Calculated properties

Calculations on Mo3VS2Se6 (Pm) with r²SCAN+D3(BJ) yield an average volume per atom of 19.6 Å³ per atom.
With r2SCAN, we obtain for the neutral point defect V_Ga (site 2 of 3) in YCu6Ga6 (C2/m) (26-atom cell) a mean radial displacement of the defect's first coordination shell (positive outward) of -0.040 Å and a largest atomic shift in the host crystal of 0.154 Å.
Calculations on the (001) face of In2Al (C2/c) (13.3 Å film) with PBEsol+D3(BJ) yield a density of states N(E) averaged over approximately EF ± 0.2 eV of 0.470 states/eV per atom.
Calculations on the (110) face of Hf2TaNi (P4/mmm) (8.8 Å film) with r2SCAN yield a density of states N(E) averaged over approximately EF ± 0.2 eV of 1.121 states/eV per atom.
With r2SCAN, we obtain for Sr6ZnBi2 (P-62m) an average volume per atom of 38.8 Å³ per atom.
Calculations on the neutral point defect Bi_Ag in PtAgBi6 (R-3) (32-atom cell, from the pure elements) with r2SCAN (remark: doubtful) yield a formation enthalpy of 0.13 eV.
Calculations on Mg3Ag7Ga2 (I4/mmm) with r2SCAN yield a lattice parameter a of 4.308 Å and a c-axis lattice parameter of 22.27 Å.
With PBEsol, we obtain for the neutral point defect V_Ti (site 3 of 4) in Ti9ZnIn2 (P4/mmm) (24-atom cell, from the pure elements) a formation enthalpy of 1.80 eV.
With r²SCAN+D3(BJ), we obtain for SnPt3Se8 (P-3m1) a lattice parameter a of 3.750 Å and a c-axis lattice parameter of 21.98 Å.
With WC, we obtain for Si substituting for P in InGaPSb (P3m1) (25% Si) a density of states N(E) averaged over approximately EF ± 0.4 eV of 0.168 states/eV per atom.
Calculations on a neutral Te-on-Os antisite in RuOsTe4 (P2/m) (24-atom cell) with HSE06 (remark: doubtful: the moment doesn't fit the electron count, so bands are partly filled on this k-mesh) yield a calculated ε(lowest unoccupied) − ε(highest occupied) of 0.000 eV, a total spin magnetic moment of the cell of 0.751 μB and a maximum site-projected spin moment of 0.105 μB.
With r²SCAN+D3(BJ)-ATM+SOC, we obtain for the point defect Cl_C (site 3 of 3) in Ti4TaAl2C3 (R3m) (1 in 12) a density of states N(E) averaged over approximately EF ± 0.4 eV of 0.358 states/eV per atom.
With PBEsol, we obtain for the (100) face of tritin tetraoxide (Sn3O4) (Pbam) (7.3 Å film) an electron affinity (EA) of 4.32 eV.
With PBEsol, we obtain for La2YLuO4Te2 (Amm2) an electron effective mass of 4.26 m₀.
With HSE06, we obtain for the (10-10) face of Ta6Nb (R-3) (10.6 Å film) a work function φ of 4.42 eV.
With PBEsol, we obtain for PdTl2Br4Cl2 (I4/mmm) an average volume per atom of 27.3 Å³ per atom.
Calculations on the point defect Be_Mg (4-fold site) in Mg3Nb6O11 (P-3m1) (1 in 9) with PBEsol yield a ΔE_sub of 1.16 eV.
With r2SCAN, we obtain for the point defect Sn_V in trivanadium tetrasulfide (V3S4) (P63/m) (1 in 12) a c-axis lattice parameter of 3.313 Å, a mean dopant–neighbour distance over the 8 closest atoms of 2.750 Å and a volumetric strain based on volume per atom of 6.334 %.
With r²SCAN+rVV10, we obtain for In4Se3S (P2/m) a hole conductivity effective mass (directional harmonic mean) of 0.290 m₀.
With HSE06, we obtain for the neutral point defect Co_i in Zr3CoPtNiAl3 (P3) (27-atom cell) (remark: doubtful: the average over energy may be far from the value at the Fermi level itself, and can even change the other way) a density of states N(E) averaged over approximately EF ± 0.4 eV of 0.338 states/eV per atom.
With HSE06, we obtain for a neutral Si vacancy (site 2 of 5) in Sn2Si5 (C2/m) (42-atom cell) a calculated ε(lowest unoccupied) − ε(highest occupied) of 0.000 eV.
Calculations on the point defect Li_Au in Ti4AuC2As (P-6m2) (1 in 4) with LDA (remark: doubtful: it includes the strain energy of another functional's geometry) yield a ΔE_sub of 0.90 eV.
With HISS, we obtain for the point defect N_P (site 1 of 2) in Ga4P2AsSb (P2221) (1 in 8) a calculated ε(lowest unoccupied) − ε(highest occupied) of 0.700 eV.
With r²SCAN+SOC, we obtain for the (11-20) face of Ti4C2PSe (P-6m2) (8.0 Å film) a work function φ of 4.22 eV.
Calculations on a (101) film of RuIrCu (about 10 Å thick, with Ni for the outermost Cu) with HSE06 yield a work function φ of 4.75 eV.
Calculations on the (11-20) face of MgBe2P2 (P-3m1) (5.4 Å film) with r2SCAN yield an electron affinity (EA) of 4.39 eV.
Calculations on a neutral Br vacancy (site 2 of 2) in CsCuBr3 (I4/mmm) (30-atom cell) with HISS yield a calculated widest gap in the density of states around EF of 1.857 eV, a calculated ε(lowest unoccupied) − ε(highest occupied) of 0.576 eV, a total spin magnetic moment of the cell of 1 μB and a maximum site-projected spin moment of 0.614 μB. As measured, undoped CsCuBr3 (orthorhombic, face-sharing octahedral dimers, C2221) has a band gap of 1.8 eV (powder, 300 K, diffuse reflectance UV-Vis).
With r2SCAN, we obtain for the (100) face of BaAg2BSe4 (I-42m) (13.6 Å film) a density of states N(E) averaged over approximately EF ± 0.2 eV of 0.386 states/eV per atom.
Calculations on stannite CZSiS with HSE12 yield a calculated widest gap in the density of states around EF of 2.977 eV and a calculated ε(lowest unoccupied) − ε(highest occupied) of 2.977 eV. As measured, Cu2ZnSiS4 (wurtz-stannite, Pmn21) has a band gap of 2.99 eV (indirect, E perpendicular to c, extrapolated to 0 K).
Calculations on the (11-20) face of Zr4ZnGaC2 (P-6m2) (6.6 Å film) with LDA yield a work function φ of 3.22 eV.
With SG4, we obtain for Pd substituting for Ni (6-fold site) in Ni2AuSe3 (P-3m1) (1 in 12) a density of states N(E) averaged over approximately EF ± 0.4 eV of 0.391 states/eV per atom.
Calculations on the point defect Sb_Se in MgBeSe2 (I-42d) (1 in 16) with TASK yield a total spin magnetic moment of the cell of 0.993 μB and a maximum site-projected spin moment of 0.323 μB.